Calculated properties

formula & space group & case & measured & method & calculated widest gap near the Fermi level [eV] & calculated gap between filled and empty levels [eV] \\
\hline
anhydrite (CaSO4) & Cmcm & neutral O vacancy (site 1 of 2), 48-atom cell & - & DFT-PBEsol & 5.421 & 5.421 \\
alpha-silicon nitride & - & neutral interstitial oxygen atom (Oᵢ), 28-atom cell & undoped Si3N4 (P31c): optical gap = 5.6 eV (powder, diffuse reflectance edge) & DFT (LDA) & 4.142 & 4.142 \\
trigonal HgZnSSe & P3m1 & neutral sulfur on the selenium site (S_Se) (next to 4 Zn), 32-atom cell & - & DFT-HSE06 & 0.805 & 0.805 \\
tetragonal HZO & P-4m2 & - & - & WC & 4.198 & 4.198 \\
trigonal cadmium zinc oxide (CdZn₅O₆) & P3m1 & aluminum substituting for zinc (Al_Zn) (site 2 of 5), 1 in 20 & - & DFT-r2SCAN & 0.318 & 0.000 \\
2H-tungsten diselenide & - & neutral vacancy on the selenium sublattice (V_Se), 24-atom cell & undoped WSe2 (P63/mmc): band gap = 1.2 eV (indirect) & DFT-HSE06 & 1.037 & 1.037 \\
tungsten disulphide & - & neutral sulfur on the tungsten site (S_W) in a sheet, 36-atom cell & - & DFT-PBEsol & 0.545 & 0.545 \\
La2O3 & C2/m & under -2.4% of biaxial strain in the (10-10) plane & unstrained La2O3 (P-3m1): band gap = 5.7 eV & HSE06@PBE & 5.368 & 5.368 \\
CdZnS2 & P-4m2 & neutral Zn-on-Cd antisite, 32-atom cell & - & DFT-PBE & 1.381 & 1.381 \\
monoclinic B₃N₂P & Cm & silicon substituting for boron (Si_B) (site 4 of 6), 1 in 18 & - & GFN1-xTB (tight binding) & 0.363 & 0.000 \\
trigonal magnesium zinc oxide (MgZnO₂) & P3m1 & neutral vacancy on the oxygen sublattice (V_O) (site 5 of 6), 36-atom cell & Mg0.5Zn0.5O (alloy): band gap = 4.5 eV (film, metastable solid solution) & PBE+D3 & 1.120 & 1.120 \\
monoclinic lithium silver chloride (LiAgCl₂) & C2/m & sodium substituting for lithium (Na_Li), 1 in 8 & - & PBE0@PBE & 4.289 & 4.289 \\